| formula | space group | system | method | remark | result | experimental value |
|---|---|---|---|---|---|---|
| intermetallic Cu<sub>2</sub>InGa | P4/mmm | - | r2SCAN+SOC | - | volume 15 Å³/atom | - |
| zinc vanadium oxide ZnV<sub>2</sub>O<sub>6</sub> | C2 | - | hybrid DFT (HSE06) | - | calculated band gap 4.1 eV | ZnV2O6 (C2/m): band gap = 2.09 eV (powder, diffuse reflectance) |
| SnZn<sub>4</sub>SSe<sub>4</sub> | R3m | - | DFT (r2SCAN) | - | density 4.969 g/cm³; mean distance to the nearest neighbour 2.462 Å; lattice constant a 3.981 Å; lattice constant c 53.19 Å; mean distance from the Sn site to its 4 nearest neighbours 2.903 Å | - |
| scandium indium nitride Sc<sub>2</sub>In<sub>3</sub>N<sub>5</sub> | Imm2 | - | hybrid DFT (HSE06) | - | calculated band gap 1.9 eV | - |
| CaZr2TeO8 | Cmmm | -1.5% biaxial strain in the (001) plane | HSE06+BSE | - | binding energy of the lowest direct exciton 0.744 eV; refractive index at 589 nm with excitons 2.047 | - |
| Mg<sub>3</sub>Hf<sub>2</sub>TiIr<sub>3</sub>Al<sub>3</sub> | Imm2 | - | hybrid DFT (HSE06) | - | calculated smallest direct gap 1.795 eV | - |
| intermetallic Mg<sub>2</sub>Ni<sub>3</sub>In | R-3m | - | PET-OMat-S (machine-learned potential) | - | shear modulus (Hill average) 44.43 GPa; Young's modulus (Hill average) 116.1 GPa; elastic constant C11 154.9 GPa; elastic constant C12 62.77 GPa; elastic constant C13 73.56 GPa; elastic constant C33 175.6 GPa | - |
| TiPtNiZn | I-4m2 | -2.25% uniaxial strain along [100], other dimensions held | hybrid DFT (HSE06) | doubtful: the average over energy may be far from the value at the Fermi level itself, and can even change the other way | density of states within about 0.2 eV of the Fermi level 0.097 states/eV per atom | - |